Benchmark for K2NiF6 (Fm-3m)

### Lattice constant a
| source | value | notes |
|---|---|---|
| GGA-PBEsol | 8.063 Å | calculated |
| r²SCAN | 8.018 Å | calculated |
| HSE | 8.205 Å | calculated |
| GGA-PBE | 8.273 Å | calculated |
| measured | 8.11 Å | cubic |

### Highest zone-center phonon (calculated without LO-TO splitting)
| source | value | notes |
|---|---|---|
| GGA-PBEsol | 640.5 cm⁻¹ | calculated |
| r2SCAN+U | 655 cm⁻¹ | calculated |
| r²SCAN | 658.5 cm⁻¹ | calculated |
| GGA-PBE | 607.6 cm⁻¹ | calculated |
| r2SCAN+rVV10 | 659 cm⁻¹ | calculated |
| measured | 658 cm⁻¹ | nu3 Ni-F stretch |

### Formation energy
| source | value | notes |
|---|---|---|
| LDA | -2.549 eV/atom | calculated |
| HSE | -2.349 eV/atom | calculated |
| GGA-PBEsol | -2.241 eV/atom | calculated |
| r2SCAN+rVV10 | -2.532 eV/atom | calculated |
| GGA-PBE | -2.228 eV/atom | calculated |
| r2SCANh | -2.522 eV/atom | calculated |
| r2SCAN+U | -2.417 eV/atom | calculated |
| MS2 | -2.317 eV/atom | calculated |
| r²SCAN | -2.496 eV/atom | calculated |
| measured | -1963 kJ/mol, or -2.261 eV per atom | formation enthalpy, at 298 K, by solution calorimetry |